| Compound | Space group | System | Functional | Result | experiment |
|---|---|---|---|---|---|
| C15 TiCo2 | Fd-3m | +1.5% uniaxial strain along [001] | PBE | density of states at the Fermi level 1.534 states/eV per atom; energy relative to the unstrained cell 2.025 meV/atom; uniaxial stress, positive in tension 3.399 GPa | - |
| InGaAl5As7 | Cm | +2% uniaxial strain along [010] | vdW-DF-C09 | hole mass (harmonic mean over directions) 0.172 m_e | - |
| ZnGeN2 | R3m | - | PBEsol | volume 11.7 Å³/atom | ZnGeN2 (Pna21): volume = 11.40 Å³/atom (diffraction) |
| YAl3N4 | Pm-3m | - | PBE | hole mass (harmonic mean over directions) 0.411 m_e | - |